1. tetragonal Y-Zr-Ru compound YZrRu2 (space group #123), (110)-oriented surface: r2SCAN WF 3.79 eV
2. orthorhombic Fe-Co-Sn compound Fe2CoSn3 (space group #65), (041)-oriented surface: r2SCAN WF 4.30 eV
3. orthorhombic Y2MnSbO7 (space group #74): r2SCAN E_form -2.81 eV per atom
4. orthorhombic NbGaSi (niobium gallium silicide) (space group #63), (010)-oriented surface: r2SCAN E_ads of CO (r2SCAN) -1.29 eV
5. BeTe (space group F-43m), no spin: r2SCAN+rVV10 average volume per atom 22.4 Å^3/atom
6. Ho3GeSi4 (space group P-62c): r2SCAN (remark: 4f moments left out) magnetic moment 0.00 μB/atom
7. tetragonal Ba3In2O6 (barium indium oxide) (space group #139): r2SCAN shear modulus G 42 GPa, elastic modulus (E) 110 GPa
8. rhombohedral Hf12ZrN7 (hafnium zirconium nitride) (space group #148), hydrogen at an interstitial site: r2SCAN binding energy of a single interstitial H atom 0.56 eV, excess volume of the cell with one added H atom over the pristine cell 1.6 Å3, change in total magnetic moment of the cell on adding one H atom 0.00 μB
9. Zn2SiTe4 (space group I-42m): r2SCAN+rVV10 E_form -0.33 eV per atom
10. monoclinic Ca5MgO6 (calcium magnesium oxide) (space group #12): G0W0@r2SCAN theoretical smallest direct gap from G0W0 with spin-orbit coupling 6.96 eV, theoretical direct QP gap minus fundamental QP gap (G_0W_0, SOC included) 0.19 eV
11. cubic Co-Zr-Al compound Co2ZrAl (space group #225), (111)-oriented surface: r2SCAN surface energy γ 2.50 J/m2
12. Mn3Nb6O11 (space group P-3m1): r2SCAN+U bulk modulus B_0 195 GPa
13. orthorhombic La3GeTe2 (space group #71): r2SCAN+rVV10 magnetic moment 0.00 μB/atom
14. NaCl-type lutetium monobismuthide: r2SCAN bulk modulus B_0 61 GPa
15. beta′-CuZn, (210)-oriented surface: r2SCAN+rVV10 WF 4.54 eV
16. hexagonal Ni5Ge2 (nickel germanide) (space group #185), boron at an interstitial site: r2SCAN excess volume of the cell with one added B atom over the pristine cell 4.0 Å3, change in total magnetic moment of the cell on adding one B atom 0.00 μB
17. cubic V-Cr compound VCr (space group #221), (110)-oriented surface, NSP calculation: r2SCAN surface energy γ 3.17 J/m2
18. luzonite-type In3GaAs4 (space group P-43m), interstitial H: r2SCAN+rVV10, against HSE06's band edges formation energy of H_i⁺ at the VBM 1.27 eV
19. rhombohedral Sc5InN4 (scandium indium nitride) (space group #166): r2SCAN shear modulus G 111 GPa, elastic modulus (E) 269 GPa
20. WMoC2 (space group P-6m2), (11-20) surface: r2SCAN surface energy γ 3.80 J/m2
21. rhombohedral BaSrO2 (barium strontium oxide) (space group #166): r2SCAN, of the electrons alone, at long wavelengths refractive index (RI) 1.934, optical birefringence 0.002
22. tetragonal Cd4ZnTe5 (cadmium zinc telluride) (space group #82): r2SCAN+rVV10 vertical energy gap from the conduction band edge to the next band up 2.78 eV, minimum VB1–VB2 splitting over states near the VBM 0.00 eV, m_h* along the lightest direction 0.57 m_0, maximum eigenvalue of the hole effective-mass tensor 0.58 m_0, magnitude of the exchange splitting of the valence band edge 0.00 eV, splitting between the top two valence bands at the VBM 0.00 eV
23. orthorhombic Pd2PtP (palladium platinum phosphide) (space group #62), (011)-oriented surface: r2SCAN (remark: on (011), S next to Pd, H to Pt) E_a(H2S* dissociation, r2SCAN) 0.24 eV, TS energy for H2S bond scission calculated with the r2SCAN meta-GGA -0.329 eV
24. NiAs (space group F-43m): a learned potential, on a structure that the potential relaxed and DFT didn't volume after relaxation with a machine-learning interatomic potential instead of DFT 18.08 Å^3/atom, energy of formation ΔE_f from a machine-learned interatomic potential at the geometry optimized with that potential rather than DFT 0.103 eV per atom, energy relative to competing phases from a machine-learning potential, on a geometry optimized with the potential but not with DFT 452 meV/atom; vs experimental value: NiAs (P63/mmc): volume = 14.07 Å³/atom (diffraction), formation enthalpy = -73.3 kJ/mol (298.15 K)